DFT results

1T-titanium disulphide (-1% uniaxial strain parallel to [0001]) was studied in sX-LDA, where its theoretical band gap equals 0.43 eV. In the lab, unstrained TiS2 (1T, P-3m1) shows a band gap of 0.17 eV. Within DFT (PBEsol), CuAl2-type iron distannide (under biaxial strain of -2.4% in the (001) plane) is found to have a density of electronic states g(E) within roughly 0.2 eV on either side of the Fermi level of 0.564 states/eV per atom, a spin polarization around the Fermi energy of -38.29 %, a highest spin magnetic moment among all atomic sites of 1.446 Bohr magnetons, a magnetocrystalline anisotropy energy (positive for an easy axis) of -0.237 meV/atom, a Ku of -2.174 MJ/m³ and an atomic orbital magnetic moment (most magnetic element) of 0.036 Bohr magnetons. As measured, unstrained FeSn2 (tetragonal, I4/mcm) has an ordered moment of 1.6 μB (for Fe, neutron diffraction). trigonal Ba3La6Fe2Co (P-31m) was studied in DFT (PBEsol) (remark: without LO-TO splitting), where its highest phonon wavenumber at q = 0 (without LO–TO splitting) equals 135 cm⁻¹. Within DFT (r2SCAN), trigonal Ag8CuBi3 (P3m1) is found to have a ΔEf of 0.23 eV atom⁻¹. Within PBEsol+DMFT, MgPt4PdSb (P4/mmm) (+0.75% biaxial strain in the (001) plane) is found to have a theoretical band gap of 0.00 eV. Zr3S3Se2Te (P3m1) (+1.6% biaxial strain in the (0001) plane) was studied in r2SCAN+rVV10, where its density of electronic states g(E) within roughly 0.2 eV on either side of the Fermi level equals 0.202 states/eV per atom. Within DFT (r2SCAN), Ta6CrMo5 (Immm) (+3% biaxial strain in the (010) plane, other dimensions held) is found to have a density of electronic states g(E) within roughly 0.4 eV on either side of the Fermi level of 0.888 states/eV per atom and a mean biaxial stress (tension positive) of 14.16 GPa. Within PBEsol+DMFT, tetragonal YMn2Sn2 (I4/mmm) (remark: not the ground state) is found to have a theoretical band gap of 0.00 eV. spinel magnesium orthogermanate (under an applied pressure of 7.5 GPa) was studied in hybrid DFT (HSE06), where its atomic volume equals 9.6 Å^3/atom. Experiment gives Mg2GeO4 (Fd-3m) at ambient pressure a volume of 10.01 Å³/atom (diffraction). C5H9Cl4Hg2NO2 (P1) was studied in HSE06+D3, where its atomic volume equals 13.8 Å^3/atom. As measured, it has a volume of 13.73 Å³/atom (293 K, diffraction). La2ZnSi (P4/mmm) was studied in TM (remark: doubtful: it includes the strain energy of another functional's geometry), where its ΔEf equals -0.47 eV atom⁻¹. hexagonal vanadium(II) selenide (P63/mmc) (under biaxial strain of +2% in the (0001) plane) was studied in DFT (PBEsol) (remark: not the ground state), where its atomic volume equals 17.0 Å^3/atom. Experimentally, unstrained VSe (P63/mmc) has a volume of 16.59 Å³/atom (diffraction). Within HISS, tetragonal Cu8Ga (I4/mmm) is found to have a density of electronic states g(E) within roughly 0.2 eV on either side of the Fermi level of 0.222 states/eV per atom. tetragonal FeCu12In3 (P4/mmm) (+1.5% uniaxial strain parallel to [100]) was studied in DFT (PBEsol), where its unit-cell edge length c equals 14.23 Å, its density ρ equals 9.219 g/cm³, its avg. NN distance rNN equals 2.580 Å, its distance from iron to the closest atom in its first coordination shell equals 2.472 Å, its longest Fe–neighbour distance in the first coordination sphere equals 2.713 Å and its mean transverse normal strain equals -0.644 %. tetragonal CoCuAuNi2 (P4mm) (under biaxial strain of -1.6% in the (001) plane) was studied in DFT (r2SCAN), where its net magnetic moment μ equals 0.60 μB per atom. Within DFT (r2SCAN), trigonal PbAs2O6 (P-31m) is found to have a harmonic mean of the directional hole effective masses of 0.609 m0. FrLiHgSe2 (I-4m2) was studied in SCAN, where its theoretical min. direct gap equals 1.072 eV. rhombohedral Na2ZrSeO6 (R-3) was studied in hybrid DFT (HSE06), where its atomic volume equals 11.0 Å^3/atom. Within DFT (r2SCAN), In4AsSb3 (Pmm2) is found to have a lattice parameter a of 4.556 Å, a lattice parameter b of 9.134 Å, a unit-cell edge length c of 6.438 Å, a density ρ of 5.574 g/cm³ and an avg. NN distance rNN of 2.748 Å. Within hybrid DFT (HSE06), tetragonal K5AgO2Se (P4/mmm) is found to have a bulk modulus B0 of 25 GPa. Within DFT (r2SCAN), CaMgO4 (P-1) (P-1 order with 58% unlike pairs) (remark: doubtful) is found to have an electron band mass of 2.22 m0. Within DFT (PBEsol), rhombohedral Nb2V3Fe (R-3m) (under biaxial strain of -0.8% in the (0001) plane) is found to have a density of electronic states g(E) within roughly 0.2 eV on either side of the Fermi level of 0.957 states/eV per atom, a strain-induced change in total energy of 1.684 meV/atom and a mean biaxial stress (tension positive) of -2.248 GPa. Within hybrid DFT (HSE06), tetragonal InBiTa2O8 (I-4) (in the unit cell of InBiV2O8) is found to have a theoretical band gap of 3.13 eV. Within DFT (PBEsol), cubic PuAl3 (Pm-3m) (under biaxial strain of +3% in the (001) plane) is found to have a net magnetic moment μ of 0.00 μB per atom.